Simulation summary

crystal; space group; system; functional; remark; result; measured
In2Al2SSe3; Pm, monoclinic; -; PET-MAD-S 1.6+D3(BJ) (machine-learned potential); -; bulk modulus 30 GPa; -
Ti3VC2P2; P3m1; W substituting for V, 1 in 4; PBEsol; -; substitution energy 0.48 eV; -
MnGeTe3; R-3; sheet, 1 layer; LDA; -; work function 5.15 eV; -
FeCr2Se4; C2/m; (110) surface, 17.0 Å film; PBEsol; -; work function 4.80 eV; -
orthorhombic AgCNS; -; -; B3LYP; -; "computed widest gap near the Fermi level 3.655 eV; computed gap between filled and empty levels 3.655 eV"; AgCNS (C2/c): band gap = 3.4 eV (powder, nanostructure, diffuse reflectance)
TiNbMo4Ru2; R-3m; -; r²SCAN; -; density of states within about 0.2 eV of the Fermi level 1.012 states/eV per atom; -
CuBiO3; P21/c; -; r2SCAN+D3(BJ)-ATM; -; formation energy -0.95 eV/atom; -
WMo2Ge6 (010) surface; Immm, orthorhombic; t_film = 16.4 Å; r²SCAN; -; surface energy 1.60 J/m2; -
Au5Ag6Cu; Immm; (001) surface, 18.1 Å film; rev-vdW-DF2; -; computed band gap 0.00 eV; -
Cu2HgSnSe2Te2; C2, monoclinic; point defect S_{Se}, substituted fraction x = 1/8; HSE06; doubtful: it includes the strain energy of another functional's geometry; substitution energy 0.04 eV; -
HgTeCl; P-1; sheet, 2 layers; GW (G0W0@r2SCAN); -; computed smallest direct gap 2.316 eV; -
CaZnAsH (11-20) surface; R-3m, rhombohedral; t_film = 4.1 Å; PBEsol; -; electron affinity 2.75 eV; -
HfZr2MoC4; P-1, triclinic; point defect N_{C} (next to 2 Hf, 1 Mo and 3 Zr), substituted fraction x = 1/16; r2SCAN+SOC; doubtful: it includes the strain energy of another functional's geometry; substitution energy -1.85 eV; -
HfNi4Al3; P4/mmm, tetragonal; -; HSE12s; -; density of states within about 0.4 eV of the Fermi level 0.365 states/eV per atom; -
Si2C; Cm; N substituting for C (site 3 of 4), 12.5% N; LDA; -; density of states within about 0.4 eV of the Fermi level 0.137 states/eV per atom; -
MnAg3Se4 (100) surface; I-42m, tetragonal; t_film = 5.8 Å; AM05; -; computed band gap 0.00 eV; -